DFT results

When cubic Rh₂LiSi (Fm3̄m, cubic) is calculated with r2SCAN, the unscreened plasma energy of free electrons is 6.72 eV, the lowest plasmon is 21.65 eV, the plasmonic quality −ε1/ε2 at 633 nm is 0.06, the sunlight absorbed by an opaque piece is 40 %, the daylight through a 10 nm film is 30 % and the mean interband ε2 from 800 to 2500 nm is 13.
We ran r2SCAN on rhombohedral Ni₈Y₃La (R3m, rhombohedral) and found that its unscreened plasma energy of free electrons is 2.56 eV, its least unscreened plasma energy over polarisations is 2.49 eV, its lowest plasmon is 12.83 eV, its plasmonic quality −ε1/ε2 at 633 nm is 0.03, its sunlight absorbed by an opaque piece is 38 % and its daylight through a 10 nm film is 18 %.
We ran r2SCAN on monoclinic Sc₄AsP₂S (P2/m, monoclinic) and found that its unscreened plasma energy of free electrons is 3.99 eV, its least unscreened plasma energy over polarisations is 3.93 eV, its lowest plasmon is 18.07 eV, its sunlight absorbed by an opaque piece is 61 %, its daylight through a 10 nm film is 40 % and its width of hyperbolic range is 0.00 eV.
When tetragonal Ga₃RhNi₂ (P4/mmm, tetragonal) is calculated with r2SCAN, the unscreened plasma energy of free electrons is 5.59 eV, the least unscreened plasma energy over polarisations is 5.05 eV, the lowest plasmon is 18.56 eV, the plasmonic quality −ε1/ε2 at 633 nm is 0.03, the sunlight absorbed by an opaque piece is 41 % and the daylight through a 10 nm film is 34 %.
When monoclinic Ba₃Si₂N₂ (P2₁/m, monoclinic) is calculated with r2SCAN+rVV10, the unscreened plasma energy of free electrons is 1.91 eV, the least unscreened plasma energy over polarisations is 0.40 eV, the lowest plasmon is 1.04 eV, the width of clear window above plasmon is 0.00 eV, the sunlight absorbed by an opaque piece is 70 % and the daylight through a 10 nm film is 52 %.
We ran r2SCAN on monoclinic Ga₂InCa₂ (C2/m, monoclinic) and found that its unscreened plasma energy of free electrons is 3.13 eV, its least unscreened plasma energy over polarisations is 2.36 eV, its lowest plasmon is 12.19 eV, its plasmonic quality −ε1/ε2 at 633 nm is 0.02, its sunlight absorbed by an opaque piece is 44 % and its daylight through a 10 nm film is 21 %.
We ran r2SCAN on η-carbide Ni₂Nb₄C and found that its unscreened plasma energy of free electrons is 1.67 eV, its lowest plasmon is 20.69 eV, its sunlight absorbed by an opaque piece is 42 %, its daylight through a 10 nm film is 18 % and its mean interband ε2 from 800 to 2500 nm is 44.
When RuBi4 (P4/nbm) is calculated with r2SCAN+rVV10, the unscreened plasma energy of free electrons is 3.56 eV, the least unscreened plasma energy over polarisations is 3.05 eV, the lowest plasmon is 16.17 eV, the sunlight absorbed by an opaque piece is 40 %, the daylight through a 10 nm film is 15 % and the width of hyperbolic range is 0.00 eV.
We ran r2SCAN on tetragonal PdCoSb (P4/nmm, tetragonal) and found that its unscreened plasma energy of free electrons is 3.06 eV, its least unscreened plasma energy over polarisations is 2.33 eV, its lowest plasmon is 15.63 eV, its plasmonic quality −ε1/ε2 at 633 nm is 0.18, its sunlight absorbed by an opaque piece is 43 % and its daylight through a 10 nm film is 28 %.
We ran r2SCAN on orthorhombic Ti₂Y (Cmcm, orthorhombic) and found that its unscreened plasma energy of free electrons is 2.15 eV, its least unscreened plasma energy over polarisations is 1.63 eV, its lowest plasmon is 14.29 eV, its sunlight absorbed by an opaque piece is 44 %, its daylight through a 10 nm film is 21 % and its width of hyperbolic range is 0.00 eV.
We ran r2SCAN on orthorhombic AlZn₃Ba₂ (Fmmm, orthorhombic) and found that its unscreened plasma energy of free electrons is 3.53 eV, its least unscreened plasma energy over polarisations is 2.42 eV, its lowest plasmon is 9.35 eV, its plasmonic quality −ε1/ε2 at 633 nm is 1.1, its sunlight absorbed by an opaque piece is 38 % and its daylight through a 10 nm film is 52 %.
We ran r2SCAN on trigonal Co₂Si₃ (P3̄m1, trigonal) and found that its unscreened plasma energy of free electrons is 3.24 eV, its least unscreened plasma energy over polarisations is 3.10 eV, its lowest plasmon is 22.04 eV, its sunlight absorbed by an opaque piece is 54 %, its daylight through a 10 nm film is 27 % and its width of hyperbolic range is 0.00 eV.
When orthorhombic In₃IrF (Cmmm, orthorhombic) is calculated with r2SCAN+rVV10, the unscreened plasma energy of free electrons is 4.71 eV, the least unscreened plasma energy over polarisations is 4.51 eV, the lowest plasmon is 1.81 eV, the width of clear window above plasmon is 0.29 eV, the sunlight absorbed by an opaque piece is 46 % and the daylight through a 10 nm film is 79 %.
When cubic Fe₆CrGe (Pm3̄, cubic) is calculated with r2SCAN, the unscreened plasma energy of free electrons is 3.96 eV, the lowest plasmon is 19.22 eV, the plasmonic quality −ε1/ε2 at 633 nm is 0.20, the sunlight absorbed by an opaque piece is 38 %, the daylight through a 10 nm film is 17 % and the mean interband ε2 from 800 to 2500 nm is 44.
When orthorhombic palladium silicide (Pnma, orthorhombic) is calculated with r2SCAN, the unscreened plasma energy of free electrons is 4.25 eV, the least unscreened plasma energy over polarisations is 3.66 eV, the lowest plasmon is 18.35 eV, the sunlight absorbed by an opaque piece is 45 %, the daylight through a 10 nm film is 21 % and the width of hyperbolic range is 0.00 eV. Experiment gives Pd2Si (P-62m) a plasma energy of 2.8 eV (Drude fit to optical constants).
When tetragonal Al₄CoSc₂Ge₂ (I4/mmm, tetragonal) is calculated with r2SCAN, the unscreened plasma energy of free electrons is 3.08 eV, the least unscreened plasma energy over polarisations is 1.88 eV, the lowest plasmon is 16.43 eV, the sunlight absorbed by an opaque piece is 51 %, the daylight through a 10 nm film is 27 % and the width of hyperbolic range is 0.14 eV.
When monoclinic Nb₂ZnSe₄ (C2/m, monoclinic) is calculated with r2SCAN, the unscreened plasma energy of free electrons is 2.01 eV, the least unscreened plasma energy over polarisations is 1.43 eV, the lowest plasmon is 20.40 eV, the sunlight absorbed by an opaque piece is 64 %, the daylight through a 10 nm film is 46 % and the width of hyperbolic range is 0.00 eV.
When orthorhombic PtPdMg₂ (Cmmm, orthorhombic) is calculated with r2SCAN, the unscreened plasma energy of free electrons is 6.80 eV, the least unscreened plasma energy over polarisations is 6.11 eV, the lowest plasmon is 15.55 eV, the plasmonic quality −ε1/ε2 at 633 nm is 0.74, the sunlight absorbed by an opaque piece is 29 % and the daylight through a 10 nm film is 31 %.
When tetragonal AgAu₂Ge (P4/mmm, tetragonal) is calculated with r2SCAN, the unscreened plasma energy of free electrons is 6.71 eV, the least unscreened plasma energy over polarisations is 6.59 eV, the plasmonic quality −ε1/ε2 at 633 nm is 0.42, the sunlight absorbed by an opaque piece is 31 %, the daylight through a 10 nm film is 20 % and the width of hyperbolic range is 0.00 eV.
We ran r2SCAN on tetragonal Mg₄Y₃ (I4/mmm, tetragonal) and found that its unscreened plasma energy of free electrons is 3.96 eV, its least unscreened plasma energy over polarisations is 3.09 eV, its lowest plasmon is 11.44 eV, its plasmonic quality −ε1/ε2 at 633 nm is 0.42, its sunlight absorbed by an opaque piece is 38 % and its daylight through a 10 nm film is 29 %.
When tetragonal GaRh₅Sc₂B₂ (P4/mbm, tetragonal) is calculated with r2SCAN, the unscreened plasma energy of free electrons is 2.57 eV, the least unscreened plasma energy over polarisations is 2.11 eV, the lowest plasmon is 13.64 eV, the sunlight absorbed by an opaque piece is 48 %, the daylight through a 10 nm film is 24 % and the width of hyperbolic range is 0.00 eV.
When monoclinic PtLa₆Se₅ (C2/m, monoclinic) is calculated with r2SCAN+rVV10, the unscreened plasma energy of free electrons is 1.65 eV, the least unscreened plasma energy over polarisations is 1.54 eV, the lowest plasmon is 11.55 eV, the plasmonic quality −ε1/ε2 at 633 nm is 0.33, the sunlight absorbed by an opaque piece is 54 % and the daylight through a 10 nm film is 75 %.
When Mg2RhAl4Ge2 (I4/mmm) is calculated with r2SCAN, the unscreened plasma energy of free electrons is 3.39 eV, the least unscreened plasma energy over polarisations is 1.88 eV, the lowest plasmon is 15.97 eV, the sunlight absorbed by an opaque piece is 49 %, the daylight through a 10 nm film is 14 % and the width of hyperbolic range is 0.00 eV.
When hexagonal SnNb₄C₂Se (P6̄m2, hexagonal) is calculated with r2SCAN, the unscreened plasma energy of free electrons is 4.79 eV, the least unscreened plasma energy over polarisations is 3.40 eV, the lowest plasmon is 20.72 eV, the plasmonic quality −ε1/ε2 at 633 nm is 0.26, the sunlight absorbed by an opaque piece is 40 % and the daylight through a 10 nm film is 27 %.